Calculated properties

HSE06 gives a nanosheet of GeBi$_2$STe$_3$ a calculated direct band gap of 0.749 eV.

HSE06@PBE gives Janus SnSSe in P3m1 a calculated direct band gap of 1.984 eV.

HSE06@PBE predicts that monoclinic CaGa$_4$O$_7$ in C2/c, No. 15 ((001) plane strained biaxially by +2%, remaining dimensions unchanged) has a calculated direct band gap of 3.925 eV.

WC gives trigonal aluminum orthoarsenate in P3$_1$21, No. 152 (+3% isotropic strain within the (0001) plane) a calculated direct band gap of 3.582 eV.

HSE06 predicts that a sheet of PbSnO2 has a calculated direct band gap of 3.280 eV.

r2SCAN gives orthorhombic Li$_5$PS$_4$Cl$_2$ in Amm2, No. 38 (+1% isotropic strain within the (001) plane) a calculated direct band gap of 3.268 eV.

GLLB-SC predicts that MgCd2ZnTe4 in Cm (+3% shear strain between [100] and [010]) has a calculated direct band gap of 1.964 eV.

HSE06@PBE predicts that monoclinic Ge$_3$Si$_3$N$_8$ in C2, No. 5 (ε_[001] = -1%, uniaxial) has a calculated direct band gap of 4.612 eV.

PBE gives trigonal PbCd$_2$ZnSe$_4$ in P3m1, No. 156 a calculated direct band gap of 0.936 eV.

GFN1-xTB (tight binding) predicts that monoclinic WMo$_3$S$_4$Se$_4$ in Pm, No. 6 (-1% isotropic strain within the (001) plane) (remark: doubtful: it relaxed to a cell whose proportions differ from the given one's by over 8%) has a calculated direct band gap of 1.031 eV.

HSE06@PBE predicts that hexagonal GaAl$_2$N$_3$ in P6$_3$mc, No. 186 has a calculated direct band gap of 4.564 eV. When GaAl2N3 (alloy, P63mc) is measured, the band gap is 4.87 eV (film, optical transmittance and reflectance).

LDA gives orthorhombic SnGa$_2$O$_4$ in Ama2, No. 40 a calculated direct band gap of 3.022 eV.

HSE06@PBE gives tetragonal CsKHCl in P4mm, No. 99 (ε_[001] = +1.2%, uniaxial) a calculated direct band gap of 4.297 eV.

GLLB-SC gives orthorhombic GeSiO$_4$ in Cmmm, No. 65 (at 6 gigapascals) a calculated direct band gap of 5.837 eV.

PBE+D3(BJ) predicts that trigonal WMoSSe$_3$ in P3m1, No. 156 (+2% uniaxial deformation along [11$\bar{2}$0], cell otherwise fixed) has a calculated direct band gap of 0.915 eV.

PBEsol predicts that orthorhombic SnSi$_4$C$_5$ in Imm2, No. 44 (at 4 gigapascals) has a calculated direct band gap of 0.895 eV.

GW (G0W0@PBE) predicts that monoclinic YInAl$_2$N$_4$ in P2/m, No. 10 has a calculated direct band gap of 2.262 eV.

optB86b-vdW+U gives orthorhombic TaNbO$_5$ in Cmcm, No. 63 a calculated direct band gap of 1.330 eV.

mBJ predicts that PbTi2SnO6 in P4/mmm (at 4.5 GPa) has a calculated direct band gap of 1.532 eV.

HSE06@PBE gives orthorhombic MgPbZr$_2$S$_6$ in Pmm2, No. 25 (+1% isotropic strain within the (100) plane) (remark: doubtful: the cells may differ in a second way, such as a distortion that only some of them made, so their differences needn't come from the stated change) a calculated direct band gap of 2.864 eV.

GW (G0W0@PBEsol) gives zincblende aluminum monophosphide in F$\bar{4}$3m, No. 216 (+0.75% isotropic strain within the (001) plane) a calculated direct band gap of 3.847 eV. As measured, unstrained AlP (F-43m) has a smallest direct gap of 3.6 eV (298 K, at zone centre).

PBE0@PBE predicts that GaAl3N4 in Pm (-3% uniaxial strain along [100]) has a calculated direct band gap of 5.351 eV. When Al0.75Ga0.25N (alloy, wurtzite, P63mc) is measured, the band gap is 5.25 eV (film, 300 K, deep-UV photoluminescence).

AM05 gives cubic diamond (carbon) a calculated direct band gap of 5.554 eV. When C (Fd-3m) is measured, the smallest direct gap is 7.3 eV (diamond, Γ25'v to Γ15c).

HSE06 predicts that monoclinic Ga$_3$AlAs$_4$ in Pm, No. 6 ([001]–[100] shear strain: +3%) has a calculated direct band gap of 1.185 eV. As measured, Ga0.75Al0.25As (alloy, F-43m) has a band gap of 1.81 eV (film, 300 K, direct, reflectivity).

HSE03 gives a nanosheet of HfSn$_2$S$_6$ a calculated direct band gap of 2.135 eV.

RPBE predicts that c-trihafnium tetranitride has a calculated direct band gap of 1.034 eV. Experiment gives it a band gap of 1.8 eV (cubic Th3P4 type, nearly direct; spectroscopy combined with theory, soft X-ray spectroscopy).

HSE06+D3(BJ)-ATM predicts that Y2Sc5GaN8 in P4/mmm has a calculated direct band gap of 1.133 eV.

HSE06@PBE predicts that Ge6SiO8 in P63mc has a calculated direct band gap of 3.615 eV.

r2SCAN predicts that ZrSiO4 in P21 has a calculated direct band gap of 5.327 eV.

GW (G0W0@LDA) gives cubic cadmium(II) telluride a calculated direct band gap of 1.404 eV. As measured, CdTe (F-43m) has a band gap of 1.5 eV (bulk).

PBEsol+SOC predicts that a nanosheet of platinum(IV) selenide has a calculated direct band gap of 1.403 eV.

HSE06@PBE gives HfZr2SiO8 in I-4 a calculated direct band gap of 6.210 eV.